Fe2O(PO4) [C2/c, no. 15] / PBE0 / net spin moment: 0.00 μ_B/atom
NiFe2O4 [Pmma, no. 51] / r2SCAN meta-GGA / net spin moment: 0.00 μ_B/atom; vs experimental value: NiFe2O4 (spinel, Fd-3m): saturation moment per atom 0.343 μB
TbCrO4 [I41/amd] / r²SCAN+U (remark: 4f moments left out) / net spin moment: 0.17 μ_B/atom
TlCu2NbS4 [Pbcm, no. 57] / r²SCAN+rVV10 / net spin moment: 0.00 μ_B/atom
SrC2-II [C2/c] / HSE06 hybrid DFT / net spin moment: 0.00 μ_B/atom
CuNi(TeO3)2 [P2_1/c, no. 14] / r2SCAN meta-GGA / net spin moment: 0.00 μ_B/atom
CuCoI3 [P6_3, no. 173] / r²SCAN+U+rVV10 / net spin moment: 0.00 μ_B/atom
ThRhAl2 [Cmcm, no. 63] / r2SCAN meta-GGA / net spin moment: 0.00 μ_B/atom
NiSiP [P2_13, no. 198] / DFT (PBE) / net spin moment: 0.00 μ_B/atom
PbMnO3 [Pnma, no. 62] / r²SCAN+U / net spin moment: 0.00 μ_B/atom
RuWBr6 [P-31m, no. 162] / r²SCAN+U+rVV10 (remark: the magnetic order is undecided) / net spin moment: 0.25 μ_B/atom
Cs2PdBr4 [P4/mmm, no. 123] / optB86b-vdW / net spin moment: 0.00 μ_B/atom
Ce2U5O13 [P1, no. 1] / r²SCAN+U / net spin moment: 0.60 μ_B/atom
Fe5SiB2 [I4/mcm, no. 140] / r2SCAN meta-GGA / net spin moment: 1.41 μ_B/atom; vs experimental value: saturation moment per atom 1.133 μB (tetragonal Cr5B3 type, ceramic, 5 K, SQUID magnetometry)
LiB2C2 [Pbcn, no. 60] / r2SCAN meta-GGA / net spin moment: 0.00 μ_B/atom
RaSr2Cl6 [Immm, no. 71] / r²SCAN+rVV10 / net spin moment: 0.00 μ_B/atom